With DFT (PBE), we obtain for Ni13Nd3B2 [#191] a cell volume per atom of 13.2 Å³ per atom. In experiments on it, the volume is 13.14 Å³/atom (diffraction).

With DFT-LDA, we obtain for β-tin nitride a cell volume per atom of 15.9 Å³ per atom.

With PET-OMAD-S (machine-learned potential), we obtain for AlIn6P3Sb4 [#8] (at 0.5 GPa) a cell volume per atom of 29.4 Å³ per atom.

Calculations on lanthanum zirconate pyrochlore with PET-MAD-S 1.6 (machine-learned potential) yield a cell volume per atom of 14.3 Å³ per atom. In experiments on La2Zr2O7 (Fd-3m), the volume is 14.35 Å³/atom (diffraction).

Calculations on Sc2GeHfO7 [Cm] with DFT (PBEsol) yield a cell volume per atom of 13.5 Å³ per atom.

Calculations on ordered PtSe0.5Te1.5 [#6] with DFT (PBEsol) yield a cell volume per atom of 23.1 Å³ per atom.

With RPBE, we obtain for sodium chloride (NaCl) a cell volume per atom of 24.9 Å³ per atom. In the lab, NaCl (Fm-3m) shows a volume of 22.19 Å³/atom (diffraction).

With DFT (PBE), we obtain for ordered In0.5Ga0.5S [#123] a cell volume per atom of 20.9 Å³ per atom.

Calculations on ZrGe2SiO8 [Pmmm] with DFT-LDA yield a cell volume per atom of 9.8 Å³ per atom.

Calculations on ZnCsBr3 [#194] with DFT (PBEsol) yield a cell volume per atom of 30.8 Å³ per atom.

Calculations on manganese disulfide (MnS2) [#58] (+3% biaxial strain in the (001) plane) with DFT (PBE) yield a cell volume per atom of 14.9 Å³ per atom. In the lab, unstrained MnS2 (Pa-3) shows a volume of 18.76 Å³/atom (diffraction).

Calculations on ordered Mo3Al0.5Ga0.5 [#200] with DFT (PBE) yield a cell volume per atom of 15.3 Å³ per atom.

Calculations on MoTiK2O6 [#123] with PET-OMat-S (machine-learned potential) yield a cell volume per atom of 12.4 Å³ per atom.

Calculations on Pt3Ti3GeSi2 [#174] with DFT (PBE) yield a cell volume per atom of 15.3 Å³ per atom.

With DFT (PBE), we obtain for HgZrN2 [R-3m] a cell volume per atom of 13.8 Å³ per atom.

Calculations on Zn7Nb6 [#166] with SevenNet-0 (machine-learned potential) yield a cell volume per atom of 15.9 Å³ per atom.